SrCuSb (P63/mmc): theory against experiment

Young's modulus: calculated: r2SCAN+rVV10 96.6 GPa; r2SCAN 92 GPa; PET-OMat-S (machine-learned potential) 77.2 GPa; PBEsol 89.67 GPa | experiment: 85 GPa (polycrystal, 99% dense, 295 K, sing-around ultrasonics)
Lattice constant a: calculated: PBEsol 4.465 Å; r2SCAN 4.514 Å | experiment: 4.527 Å (295 K, powder XRD)
Debye temperature: calculated: PBEsol 277.7 K; r2SCAN+rVV10 290 K; r2SCAN 283 K; PET-OMat-S (machine-learned potential) 259.7 K | experiment: 279 K (polycrystal, from elastic constants, from room-temperature ultrasonic sound velocities)
Mean speed of sound: calculated: r2SCAN+rVV10 2.88 km/s | experiment: 2.8 km/s (polycrystal, 99% dense, 295 K, sing-around ultrasonics)
Transverse speed of sound: calculated: PBEsol 2.469 km/s; r2SCAN+rVV10 2.6 km/s; r2SCAN 2.55 km/s; PET-OMat-S (machine-learned potential) 2.345 km/s | experiment: 2.5 km/s (polycrystal, 295 K, ultrasonic pulse)
Lattice constant c: calculated: r2SCAN 8.897 Å; PBEsol 8.747 Å | experiment: 8.81 Å (single crystal, single-crystal X-ray photographs); 8.752 Å (powder, X-ray diffraction)